Computed values

Q: What does PBE+D3(BJ) give for WPF (P$\bar{6}$m2) (P = 1 GPa)?
A: The a is 2.807 Å, the lattice parameter c is 12.72 Å, the ρ is 8.950 g/cm^3, the average nearest-neighbor distance ⟨d$_{NN}$⟩ is 2.411 Å, the shortest P–neighbor distance in the first coordination shell is 2.520 Å and the maximum first-shell bond length around phosphorus is 2.807 Å.

Experiment gives Pt (cubic, Fm-3m) at ambient pressure a density of 21450 kg/m³ (293 K). Experiment gives Pt (fcc, Fm-3m) at ambient pressure a = 3.924 Å.
Q: What does r²SCAN give for face-centered cubic platinum (P = 12 GPa)?
A: The a is 3.892 Å, the ρ is 21.98 g/cm^3, the average nearest-neighbor distance ⟨d$_{NN}$⟩ is 2.752 Å, the shortest Pt–neighbor distance in the first coordination shell is 2.752 Å, the maximum first-shell bond length around platinum is 2.752 Å and the dilatation ΔV/V is -3.860 %.

When MoGe2 (I4/mmm) is measured, a = 3.313, c = 8.195 Å (β, X-ray diffraction) and the density is 8.91 g/cm³ (β, MoSi2 type, calculated from X-ray cell).
Task: estimate the PBEsol result for tetragonal molybdenum digermanide.
Answer: a 3.299 Å, lattice parameter c 8.191 Å, ρ 8.988 g/cm^3 and average nearest-neighbor distance ⟨d$_{NN}$⟩ 2.666 Å

Q: What does PBE give for VMgPCl (P4/mmm)?
A: The a is 3.725 Å, the lattice parameter c is 5.115 Å, the ρ is 3.314 g/cm^3, the average nearest-neighbor distance ⟨d$_{NN}$⟩ is 2.558 Å, the shortest Cl–neighbor distance in the first coordination shell is 2.558 Å and the maximum first-shell bond length around chlorine is 2.634 Å.

Measurements on V3LaO9 (P21/m) find a = 4.949, b = 9.547, c = 7.411 Å (single crystal, single-crystal X-ray diffraction, on the paper's own axes).
Q: What does PBE+U give for V$_3$LaO$_9$ (P2$_1$/m)?
A: The a is 5.079 Å, the cell length b is 9.632 Å, the lattice parameter c is 7.518 Å and the conventional unit cell angle β is 99.70 °.

Task: estimate the PBE+D3(BJ) result for HfSnS4 (P2/m) (-1.5% biaxial strain in the (100) plane).
Answer: a 5.848 Å, cell length b 3.570 Å, lattice parameter c 6.263 Å, ρ 5.405 g/cm^3, average nearest-neighbor distance ⟨d$_{NN}$⟩ 2.535 Å and shortest S–neighbor distance in the first coordination shell 2.527 Å

Task: estimate the PBE result for MgCr2Se4 (Fd-3m) (at 5 GPa).
Answer: a 10.53 Å, ρ 5.059 g/cm^3, average nearest-neighbor distance ⟨d$_{NN}$⟩ 2.504 Å and average Se-site bond length (4 nearest neighbors) 2.508 Å

Task: estimate the rev-vdW-DF2 result for MgSnS$_2$ (P4mm) (P = 2 GPa).
Answer: a 4.862 Å, lattice parameter c 3.853 Å, ρ 3.777 g/cm^3, average nearest-neighbor distance ⟨d$_{NN}$⟩ 2.540 Å, shortest Mg–neighbor distance in the first coordination shell 2.459 Å and maximum first-shell bond length around magnesium 2.459 Å

Q: What does PBEsol give for ordered Ga$_{0.5}$Al$_{0.5}$As (R3m) (-1.6% (0001) biaxial strain)?
A: The a is 3.948 Å, the lattice parameter c is 39.60 Å, the ρ is 4.597 g/cm^3, the average nearest-neighbor distance ⟨d$_{NN}$⟩ is 2.431 Å, the shortest Al–neighbor distance in the first coordination shell is 2.432 Å and the maximum first-shell bond length around aluminum is 2.459 Å.

Task: estimate the r²SCAN result for WTiO$_5$ (Pm) (P = 7.5 GPa).
Answer: a 6.079 Å, cell length b 3.674 Å, lattice parameter c 7.175 Å, ρ 6.465 g/cm^3, average nearest-neighbor distance ⟨d$_{NN}$⟩ 1.849 Å and shortest Ti–neighbor distance in the first coordination shell 1.842 Å

Task: estimate the PBEsol result for B2NP (Cm) (+1.5% biaxial strain in the (001) plane).
Answer: a 10.88 Å, cell length b 2.917 Å, lattice parameter c 6.924 Å, ρ 3.143 g/cm^3, average nearest-neighbor distance ⟨d$_{NN}$⟩ 1.699 Å and shortest B–neighbor distance in the first coordination shell 1.544 Å

In experiments on HfMn6Sn6 (P6/mmm), a = 5.449, c = 8.977 Å (300 K, neutron powder diffraction).
Task: estimate the PBEsol result for HfMn6Sn6 (P6/mmm).
Answer: a 5.315 Å, lattice parameter c 8.814 Å, ρ 9.399 g/cm^3, average nearest-neighbor distance ⟨d$_{NN}$⟩ 2.699 Å, shortest Mn–neighbor distance in the first coordination shell 2.657 Å and maximum first-shell bond length around manganese 2.752 Å

Task: estimate the PBEsol result for Co3InPbS2 (R-3m) (-3% biaxial strain in the (0001) plane).
Answer: a 5.136 Å, lattice parameter c 13.72 Å, ρ 8.948 g/cm^3, average nearest-neighbor distance ⟨d$_{NN}$⟩ 2.281 Å, shortest Co–neighbor distance in the first coordination shell 2.134 Å and maximum first-shell bond length around cobalt 2.134 Å

Task: estimate the PBE result for V6PtPd (P4/mmm).
Answer: a 4.159 Å, lattice parameter c 6.434 Å, ρ 9.061 g/cm^3, average nearest-neighbor distance ⟨d$_{NN}$⟩ 2.628 Å, shortest Pd–neighbor distance in the first coordination shell 2.629 Å and maximum first-shell bond length around palladium 3.217 Å

Task: estimate the PBE+U result for ZnNi$_3$Gd$_3$ (Cmcm).
Answer: a 4.125 Å, cell length b 10.00 Å and lattice parameter c 13.28 Å

Experiment gives FeS2 (Pnnm) a = 4.445, b = 5.425, c = 3.386 Å (diffraction, on the paper's own axes). Experiment gives unstrained FeS2 (marcasite, Pnnm) a density of 4.9 g/cm³.
Q: What does PBE give for orthorhombic iron disulfide (-1.5% (001) biaxial strain)?
A: The a is 4.369 Å, the cell length b is 5.330 Å, the lattice parameter c is 3.417 Å, the ρ is 5.008 g/cm^3, the average nearest-neighbor distance ⟨d$_{NN}$⟩ is 2.198 Å and the shortest S–neighbor distance in the first coordination shell is 2.198 Å.

Q: What does PBE+D3(BJ) give for MoNbS$_3$Se (P3m1) (P = 3 GPa)?
A: The a is 3.225 Å, the lattice parameter c is 11.72 Å, the ρ is 5.725 g/cm^3, the average nearest-neighbor distance ⟨d$_{NN}$⟩ is 2.440 Å, the shortest Mo–neighbor distance in the first coordination shell is 2.396 Å and the maximum first-shell bond length around molybdenum is 2.521 Å.

Q: What does PBE give for GeSi$_2$O$_6$ (C2) (+0.8% (001) biaxial strain)?
A: The a is 8.878 Å, the cell length b is 5.045 Å, the lattice parameter c is 5.557 Å, the ρ is 3.000 g/cm^3, the average nearest-neighbor distance ⟨d$_{NN}$⟩ is 1.645 Å and the shortest Ge–neighbor distance in the first coordination shell is 1.752 Å.

Task: estimate the PBE result for ordered PbS$_{0.75}$Se$_{0.125}$Te$_{0.125}$ (R$\bar{3}$m) (uniaxial strain ∥ [0001]: -1%).
Answer: a 4.328 Å, lattice parameter c 83.75 Å, ρ 7.541 g/cm^3, average nearest-neighbor distance ⟨d$_{NN}$⟩ 3.029 Å, shortest S–neighbor distance in the first coordination shell 3.003 Å and maximum first-shell bond length around sulfur 3.017 Å

As measured, CsCuCl3 (P63/mmc) has a = 7.229, c = 6.149 Å (α, single crystal, 470 K, X-ray diffraction).
Q: What does PBEsol give for cesium copper trichloride (CsCuCl$_3$) (P6$_3$/mmc)?
A: The a is 7.041 Å, the lattice parameter c is 5.856 Å, the ρ is 4.000 g/cm^3 and the average nearest-neighbor distance ⟨d$_{NN}$⟩ is 2.633 Å.

Q: What does PBEsol give for SnGa$_3$ (Cm)?
A: The a is 7.612 Å, the cell length b is 5.101 Å, the lattice parameter c is 4.477 Å, the ρ is 6.265 g/cm^3, the average nearest-neighbor distance ⟨d$_{NN}$⟩ is 2.547 Å and the conventional unit cell angle β is 91.15 °.

Task: estimate the LDA result for Mg$_5$CdTe$_6$ (C2) (uniaxial strain ∥ [010]: -1%).
Answer: a 7.223 Å, cell length b 4.163 Å, lattice parameter c 20.44 Å, ρ 5.406 g/cm^3, average nearest-neighbor distance ⟨d$_{NN}$⟩ 2.861 Å and shortest Cd–neighbor distance in the first coordination shell 2.787 Å

Q: What does PBE give for Ge3SiO8 (Immm)?
A: The a is 5.706 Å, the cell length b is 6.250 Å, the lattice parameter c is 6.272 Å, the ρ is 5.553 g/cm^3, the average nearest-neighbor distance ⟨d$_{NN}$⟩ is 1.847 Å and the shortest Si–neighbor distance in the first coordination shell is 1.796 Å.

Q: What does PBEsol give for PbSi$_2$C$_3$ (P6$_3$mc)?
A: The a is 3.275 Å, the lattice parameter c is 16.38 Å, the ρ is 6.533 g/cm^3, the average nearest-neighbor distance ⟨d$_{NN}$⟩ is 1.927 Å, the shortest Si–neighbor distance in the first coordination shell is 1.837 Å and the maximum first-shell bond length around silicon is 1.986 Å.